DFT-PBEsol run on SrCaAuSb [F-43m], uniaxial strain ε = +1.5% along [100] (remark: without LO-TO splitting) finished: top optical phonon = 156 cm⁻¹
DFT-HSE06 run on Sc3LiAl2 [P4/mmm] (remark: without LO-TO splitting) finished: top optical phonon = 349 cm⁻¹
DFT-PBEsol run on HfSeH2 [R3m], -2.25% biaxial strain in the (0001) plane (remark: without LO-TO splitting) finished: top optical phonon = 1489 cm⁻¹
DFT-PBEsol run on AgBr3 [R-3m] (remark: without LO-TO splitting) finished: top optical phonon = 178 cm⁻¹
HSE12 run on CdSnAsSb [R3m] (remark: without LO-TO splitting) finished: top optical phonon = 237 cm⁻¹
DFT-PBEsol run on Fe4SbAs [Imma] (remark: without LO-TO splitting) finished: top optical phonon = 294 cm⁻¹
DFT-PBEsol run on SrAu2Ga [C2/m], lattice fixed to that of SrCu2Ga (remark: without LO-TO splitting) finished: top optical phonon = 229 cm⁻¹
SevenNet-l3i5 (machine-learned potential) run on CdMn2NAs [Cmcm] (remark: doubtful: it relaxed to a cell whose proportions differ from the given one's by over 8%; without LO-TO splitting) finished: top optical phonon = 661 cm⁻¹
DFT-PBEsol run on cubic diamond (C), (110)-plane biaxial strain: -2.4% (remark: without LO-TO splitting) finished: top optical phonon = 1400 cm⁻¹ [measured: unstrained C (diamond, Fd-3m): highest zone-centre phonon = 1332.3 cm⁻¹ (triply degenerate, only first-order mode, Raman)]
DFT-r2SCAN run on SrPt2Cd3 [P6/mmm] (remark: without LO-TO splitting) finished: top optical phonon = 199 cm⁻¹
DFT-PBEsol run on ZnGeIn4O8 [R3m] (remark: without LO-TO splitting) finished: top optical phonon = 563 cm⁻¹
DFT (LDA) run on SiC [C2/m], uniaxial strain ε = -3.6% along [100] (remark: without LO-TO splitting) finished: top optical phonon = 1075 cm⁻¹ [measured: unstrained SiC (3C (zinc blende), F-43m): highest zone-centre phonon = 797.5 cm⁻¹ (292 K, FTIR reflectance)]
DFT-PBEsol run on Ga3P2Sb [P-4m2] (remark: without LO-TO splitting) finished: top optical phonon = 355 cm⁻¹ [measured: Ga3P2Sb (alloy, F-43m): highest zone-centre phonon = 335 cm⁻¹ (film, Raman scattering)]
DFT-HSE06 run on NbZn2 [I4/mmm] (remark: without LO-TO splitting) finished: top optical phonon = 211 cm⁻¹
DFT-PBEsol run on TiMnRhGe [F-43m] (remark: without LO-TO splitting) finished: top optical phonon = 261 cm⁻¹
DFT-PBEsol run on Sc4Ir2Pt [R-3m] (remark: without LO-TO splitting) finished: top optical phonon = 277 cm⁻¹
DFT-HSE06 run on TiAg2Sb [P4/mmm] (remark: without LO-TO splitting) finished: top optical phonon = 227 cm⁻¹
DFT-r2SCAN run on PbCd3S2Te2 [P3m1], lattice fixed to that of HgCd3S2Te2 (remark: without LO-TO splitting) finished: top optical phonon = 278 cm⁻¹
PET-OMat-S (machine-learned potential) run on Zr2Ir3Ga2 [R-3m] (remark: without LO-TO splitting) finished: top optical phonon = 214 cm⁻¹
GFN1-xTB (tight binding) run on BeSe [P4/nmm], uniaxial strain ε = -0.5% along [100] (remark: without LO-TO splitting) finished: top optical phonon = 505 cm⁻¹ [measured: BeSe (F-43m): highest zone-centre phonon = 501 cm⁻¹ (film, Raman scattering)]
DFT-PBEsol run on V2NiSi2 [Immm], lattice fixed to that of Nb2NiSi2 (remark: without LO-TO splitting) finished: top optical phonon = 473 cm⁻¹
DFT-PBEsol run on SrCr2C2 [I4/mmm], (001)-plane biaxial strain: -0.5% (remark: without LO-TO splitting) finished: top optical phonon = 625 cm⁻¹
DFT-r2SCAN run on TiNbVW [F-43m], P = 6 GPa (remark: without LO-TO splitting) finished: top optical phonon = 250 cm⁻¹
HSE06+D3 run on SiF4 [I-43m], at 2 GPa (remark: without LO-TO splitting) finished: top optical phonon = 987 cm⁻¹
DFT-HSE06 run on BaSrPdGa [R3m] (remark: without LO-TO splitting) finished: top optical phonon = 163 cm⁻¹
rVV10 run on SbSBr [C2/m], P = 2 GPa (remark: without LO-TO splitting) finished: top optical phonon = 297 cm⁻¹
LC-ωPBE run on Cs2RbMg3H9 [R-3m], uniaxial strain ε = -3% along [11-20] (remark: without LO-TO splitting) finished: top optical phonon = 1331 cm⁻¹
DFT-HSE06 run on Ni7Hg [Fm-3m] (remark: without LO-TO splitting) finished: top optical phonon = 283 cm⁻¹
DFT-PBEsol run on Al3PSb2 [P3m1], uniaxial strain ε = +0.8% along [0001] (remark: without LO-TO splitting) finished: top optical phonon = 423 cm⁻¹
PET-OMat-S (machine-learned potential) run on WMoPt2 [P4/mmm] (remark: without LO-TO splitting) finished: top optical phonon = 207 cm⁻¹
PET-MAD-S 1.6 (machine-learned potential) run on SrCaAu2Zn [Imm2], +2% strain along the [001] axis, no transverse cell relaxation (remark: without LO-TO splitting) finished: top optical phonon = 151 cm⁻¹
DFT-PBEsol run on Cd2ZnO3 [Cc], at 2.5 GPa (remark: without LO-TO splitting) finished: top optical phonon = 521 cm⁻¹